We ran MS2 on intermetallic CoPtAl2 (#123) (remark: doubtful: it includes the strain energy of another functional's geometry) and found that its formation energy per atom is -0.79 eV atom⁻¹.
We ran PBE+D3(BJ) on PtTe (P63/mmc) and found that its formation energy per atom is -0.21 eV atom⁻¹.
We ran r²SCAN on the niobium selenide Nb2Se3 (#11) (under biaxial strain of -1% in the (001) plane) and found that its lattice parameter a is 6.534 Å, its lattice constant b is 3.435 Å, its unit-cell parameter c is 9.327 Å, its density is 6.903 g cm⁻³, its avg. NN distance rNN is 2.574 Å and its shortest Nb nearest-neighbour distance is 2.511 Å. As measured, Nb2Se3 (P21/m) has a = 6.503, b = 3.434, c = 9.215 Å (diffraction, on the paper's own axes). As measured, unstrained Nb2Se3 (Mo2S3 type, P21/m) has a density of 7.012 g/cm³ (X-ray density, X-ray diffraction).
When the hafnium rhenium silicide HfReSi (#189) is calculated with revTPSS (remark: doubtful: it includes the strain energy of another functional's geometry), the formation energy per atom is -0.86 eV atom⁻¹.
When intermetallic MoPt (#187) (under biaxial strain of -3% in the (0001) plane) is calculated with r²SCAN, the density of states within about 0.2 eV of the Fermi energy is 0.727 states/eV per atom and the average band velocity magnitude at EF is 6.121 10⁵ m/s.
We ran PET-MAD-S 1.6 (machine-learned potential) on Pb2F2ClBr (#99) (+3% [100] uniaxial strain) and found that its strain energy per atom is 3.078 meV atom⁻¹ and its uniaxial stress (tension positive) is 1.492 GPa.
We ran CHGNet 0.3.0 (machine-learned potential) on Ga3PAs2 (#156) (+1.5% shear, axes [0001] and [1-100]) and found that its strain energy per atom is 0.072 meV atom⁻¹ and its σ_shear is 0.072 GPa.
When Hf2TiCN2 (#44) is calculated with PET-OMat-S (machine-learned potential), the B0 is 245 GPa.
We ran GGA-PBEsol on cobalt ferrite (#227) and found that its density of states within about 0.4 eV of the Fermi energy is 0.809 states/eV per atom, its spin polarization near EF is -91.66 % and its largest on-site spin moment is 2.193 Bohr magnetons.
We ran GGA-PBE on L11 CuPt (R-3m) and found that its formation energy per atom is -0.16 eV atom⁻¹.
When a sheet of GeSSe is calculated with GGA-PBEsol (remark: doubtful), the ionization potential is 5.92 eV.
When LaAl2BO6 (R32) is calculated with MACE-MPA-0 (machine-learned potential) (remark: without LO-TO splitting), the maximum zone-center phonon frequency (no LO-TO splitting) is 890 1/cm.
We ran PET-OMAD-S (machine-learned potential) on the indium scandium nitride In5ScN6 (#8) and found that its formation energy per atom is -0.30 eV atom⁻¹.
We ran r²SCAN on cinnabar mercury(II) telluride (-1.5% [1-100] uniaxial strain) and found that its calculated band gap Eg is 0.57 eV. In the lab, unstrained HgTe (F-43m) shows a band gap of 0.0 eV (300 K).
We ran GGA-PBE on Hf2Zr2CN3 (#44) (under biaxial strain of +1% in the (010) plane) and found that its density of states within about 0.2 eV of the Fermi energy is 0.265 states/eV per atom.
When tungsten monophosphide (#109) (+3% [100] uniaxial strain) is calculated with GGA-PBE, the calculated band gap Eg is 0.00 eV. Measurements on unstrained WP (Pnma) find a band gap of 0 eV (a metal, no gap).